DFT results

- orthorhombic SnTaV2 [Cmcm]: r2SCAN average volume per atom 16.2 Å3/atom
- Ga3AlN2P2 [Cmm2]: PET-OMat-S (machine-learned potential) average volume per atom 15.7 Å3/atom
- tetragonal Al2Ru2LaB [P4/mmm]: PBEsol average volume per atom 16.4 Å3/atom; vs observed: volume = 16.73 Å³/atom (295 K, diffraction)
- orthorhombic Au2Sr2AsPO8 [Amm2]: WC average volume per atom 14.5 Å3/atom
- monoclinic SnCsFBr2 [P21/m], at 3 GPa: HSE06 average volume per atom 28.2 Å3/atom
- trigonal HgCd3S2Te2 [P3m1]: r2SCAN average volume per atom 30.2 Å3/atom
- orthorhombic CoPtMo2 [Pmm2]: PET-OMat-S (machine-learned potential) average volume per atom 14.2 Å3/atom
- trigonal MoNaCsCl6 [P312], +2.4% biaxial strain in the (0001) plane: r2SCAN average volume per atom 34.9 Å3/atom
- orthorhombic PNO2F6 [Cmmm]: SevenNet-0+D3(BJ) (machine-learned potential) average volume per atom 12.5 Å3/atom
- orthorhombic Hg3CdSTe3 [Amm2]: PET-OMat-S (machine-learned potential) average volume per atom 34.1 Å3/atom
- hexagonal GaPtZr [P63/mmc]: HISS+SOC average volume per atom 17.0 Å3/atom
- VNi5 [C2/m]: PBEsol average volume per atom 10.6 Å3/atom
- high-temperature Ru2Ge3, at 6 GPa: PET-MAD-S 1.6 (machine-learned potential) average volume per atom 14.8 Å3/atom; vs observed: Ru2Ge3 (P-4c2) at ambient pressure: volume = 14.76 Å³/atom (diffraction)
- tetragonal RhReZr2 [P4/mmm]: MACE-MPA-0 (machine-learned potential) average volume per atom 17.8 Å3/atom
- Ga3AsSb2 [P3m1]: r2SCAN average volume per atom 26.8 Å3/atom
- trigonal ZnHg2SSe2 [P3m1]: PBEsol average volume per atom 25.4 Å3/atom